rhombohedral ordered ZnS₀.₅Te₀.₅ [R3m], biaxially strained by +1.6% in the (0001) plane by Stillinger-Weber (force field) => average volume per atom 24.7 Å³/atom
SrCaCo2O4 [I4/mmm] by rigid-ion Morse (force field) (remark: doubtful: it relaxed to a cell whose proportions differ from the given one's by over 8%) => average volume per atom 13.1 Å³/atom
K2HI [P4/mmm], at 1 GPa by PET-OMat-S (machine-learned potential) => average volume per atom 30.2 Å³/atom
wurtzite MgO [P63mc] by MACE-MPA-0+D3(BJ) (machine-learned potential) => average volume per atom 11.8 Å³/atom; vs experiment: MgO (Fm-3m): volume 9.33 Å³/atom (298 K, diffraction)
HfSiC2 [R3m], -3% biaxial strain in the (0001) plane by SevenNet-l3i5+D3(BJ) (machine-learned potential) => average volume per atom 12.5 Å³/atom
monoclinic NaLiGe₂Ta₂O₁₀ [C2] by PBEsol => average volume per atom 12.5 Å³/atom
tetragonal CsRbGe₂I₆ [P4/mmm] by PET-OMat-S+D3(BJ) (machine-learned potential) => average volume per atom 41.1 Å³/atom
orthorhombic SnSi₂O₆ [C222], under 3 GPa by PBEsol => average volume per atom 15.7 Å³/atom